Simulation summary

monoclinic HfZr4N in C2/c / DFT-r2SCAN / atomic volume: 19.9 Å³ per atom
tetragonal La2Ni4ZnAs3 in P-4m2 / DFT-r2SCAN / atomic volume: 16.8 Å³ per atom
monoclinic CaY2Se4 in P2/m / r²SCAN+rVV10 / atomic volume: 28.0 Å³ per atom
CuMo6Se8 Chevrel phase / DFT-r2SCAN / atomic volume: 20.6 Å³ per atom
orthorhombic V6ZnAl in Amm2 / DFT-r2SCAN / atomic volume: 14.0 Å³ per atom
orthorhombic Ta14NbRu in Cmmm / DFT-r2SCAN / atomic volume: 17.7 Å³ per atom
orthorhombic Na2CaVO(PO4)2 in Pnma / r²SCAN+U / atomic volume: 11.6 Å³ per atom; vs experiment: volume = 11.56 Å³/atom (diffraction)
LiAgPuBr6 in P-31c / r²SCAN+rVV10 / atomic volume: 28.5 Å³ per atom
K3TlF4 in I4/mmm / DFT-r2SCAN / atomic volume: 19.6 Å³ per atom
tetragonal AcHg2Al2 in P4/nmm / DFT-r2SCAN / atomic volume: 23.7 Å³ per atom
tetragonal Ce4PuN5 in I4/mmm / DFT-r2SCAN / atomic volume: 16.1 Å³ per atom
tetragonal Tl5IF8 in I-4 / DFT-r2SCAN / atomic volume: 21.4 Å³ per atom
BiCuNiSe3 in P212121 / DFT-r2SCAN / atomic volume: 21.8 Å³ per atom
monoclinic Li4Ca3Sn2N6 in C2/m / DFT-r2SCAN / atomic volume: 13.5 Å³ per atom
BaLaS2 in P63/mmc / r²SCAN+rVV10 / atomic volume: 28.3 Å³ per atom
monoclinic GaMoO2 in P2/c / r²SCAN+U / atomic volume: 13.4 Å³ per atom
tetragonal MgPt5Au2 in I4/mmm / DFT-r2SCAN / atomic volume: 15.8 Å³ per atom
trigonal NaCaLaH6 in P3 / DFT-r2SCAN / atomic volume: 12.7 Å³ per atom
trigonal Tl3PbNi2F9 in P-3m1 / r²SCAN+U / atomic volume: 16.0 Å³ per atom
tetragonal La2PdPt4Ge3 in P-4m2 / DFT-r2SCAN / atomic volume: 19.6 Å³ per atom
tetragonal LaNiRhAl2 in P4/nmm / DFT-r2SCAN / atomic volume: 18.2 Å³ per atom
HgFePuO6 in P-31c / r²SCAN+U / atomic volume: 13.3 Å³ per atom
orthorhombic Zr4BS3 in Cmmm / DFT-r2SCAN / atomic volume: 17.4 Å³ per atom
Zr5RhCu4 in P4/mmm / DFT-r2SCAN / atomic volume: 17.4 Å³ per atom